{"formula": "Nb3RuN4", "sg": "#156", "case": "+1.5% (0001) biaxial strain", "xc": "revPBE", "electronic density of states near the Fermi level (within about 0.2 eV) [states/eV per atom]": 0.458}
{"formula": "ordered Sn0.5Si0.5O2", "sg": "#31", "case": "-1% (001) biaxial strain", "xc": "vdW-DF-C09", "conduction-band effective mass [m_0]": 0.29}
{"formula": "CoNiZn8O10", "sg": "Cm", "xc": "PBE+U", "net magnetization [Bohr magnetons per atom]": 0.1}
{"formula": "Pb2SnTiO6", "sg": "P4mm", "xc": "SevenNet-l3i5 (machine-learned potential)", "remark": "without LO-TO splitting", "ω_max(Γ) [cm⁻¹]": 704}
{"formula": "MnN2O6", "sg": "#205", "case": "-1% strain applied along the [111] axis", "xc": "PBEsol", "direction-averaged hole mass m_h (harmonic mean) [m_0]": 3.637, "highest spin moment of any atom [Bohr magnetons]": 4.488, "total energy per atom referenced to zero strain [meV per atom]": 0.276, "uniaxial stress σ (positive in tension) [GPa]": -0.415}
{"formula": "Ba4TlCdSn2", "sg": "#166", "xc": "SevenNet-0 (machine-learned potential)", "wavenumber of the lowest-lying optical phonon at the Brillouin zone centre (negative if imaginary) [cm⁻¹]": 11.81}
{"formula": "SrAl2HfO6", "sg": "#155", "xc": "PBE0@PBE", "theoretical band gap [eV]": 6.3}
{"formula": "Mg2CdO3", "sg": "#71", "xc": "optB88-vdW", "atomic volume [Å³ per atom]": 11}
{"formula": "Pb2CGe", "sg": "#115", "xc": "LAK", "formation energy from the elements [eV atom⁻¹]": 1.0}
{"formula": "Mg7Ta", "sg": "#225", "case": "+2% strain applied along the [001] axis", "xc": "PBE", "ρ_calc [g/cm³]": 3.441, "⟨d_NN⟩ [Å]": 3.078, "minimum first-shell distance around Mg [Å]": 3.078, "maximum first-shell bond length around magnesium [Å]": 3.120, "mean ε_trans [%]": -0.728}
{"formula": "Ti3Ta2Nb2N7", "sg": "#160", "xc": "LDA", "remark": "doubtful: it includes the strain energy of another functional's geometry", "formation energy from the elements [eV atom⁻¹]": -2.0}
{"formula": "MgTaNbO6", "sg": "#113", "case": "-1.6% strain applied along the [001] axis", "xc": "r²SCAN", "atomic volume [Å³ per atom]": 11}
{"formula": "AlB5N6", "sg": "P-62m", "xc": "PBE+D3(BJ)", "atomic volume [Å³ per atom]": 10}
{"formula": "Cu4Ti3Al", "sg": "#229", "xc": "EAM (force field)", "atomic volume [Å³ per atom]": 15}
{"formula": "manganese nickel nitride", "sg": "#221", "xc": "LDA", "atomic volume [Å³ per atom]": 10}
{"formula": "GeSi13", "sg": "#146", "xc": "PET-OMAD-S (machine-learned potential)", "formation energy from the elements [eV atom⁻¹]": 0.0}
{"formula": "ScGe2GaTe5", "sg": "#156", "xc": "rev-vdW-DF2", "ρ_calc [g/cm³]": 5.924, "⟨d_NN⟩ [Å]": 2.840, "unit-cell parameter a [Å]": 4.102, "unit-cell edge length c [Å]": 17.27, "⟨d⟩ from the Ga site to its 6 NNs [Å]": 2.974}
{"formula": "ZrReS4", "sg": "#187", "case": "biaxially strained by +1% in the (0001) plane, cell otherwise fixed", "xc": "r2SCAN+SOC", "electronic density of states near the Fermi level (within about 0.2 eV) [states/eV per atom]": 0.517}
{"formula": "ordered Mg0.5Zn0.5Te", "sg": "#115", "xc": "PBEsol", "atomic volume [Å³ per atom]": 31}
{"formula": "Fe3Pt2Ni3", "sg": "#47", "case": "sheared by +3% between the [100] and [010] axes", "xc": "EAM (force field)", "total energy per atom referenced to zero strain [meV per atom]": 2.852, "shear stress τ [GPa]": 2.618}
{"formula": "TlAu3O2", "sg": "#164", "xc": "MACE-MPA-0 (machine-learned potential)", "remark": "doubtful: it relaxed to a cell whose proportions differ from the given one's by over 8%", "C44 [GPa]": 3.84, "Poisson's ratio (Voigt–Reuss–Hill average)": 0.355, "polycrystalline longitudinal sound velocity [km/s]": 1.502, "speed of sound (shear waves, polycrystal) [km/s]": 0.712, "θ_D^el [K]": 82.92}
{"formula": "MnFePtNi", "sg": "#47", "xc": "SevenNet-l3i5 (machine-learned potential)", "K_0 [GPa]": 157}
{"formula": "GaBP2", "sg": "#160", "case": "+0.5% strain applied along the [0001] axis", "xc": "PBEsol", "wavenumber of the lowest-lying optical phonon at the Brillouin zone centre (negative if imaginary) [cm⁻¹]": 124.3}
{"formula": "smithsonite (zinc carbonate)", "case": "-3% (10-10) biaxial strain", "xc": "PET-OMat-S (machine-learned potential)", "atomic volume [Å³ per atom]": 9, "measured": "unstrained ZnCO3 (R-3c): volume 9.39 Å³/atom (diffraction)"}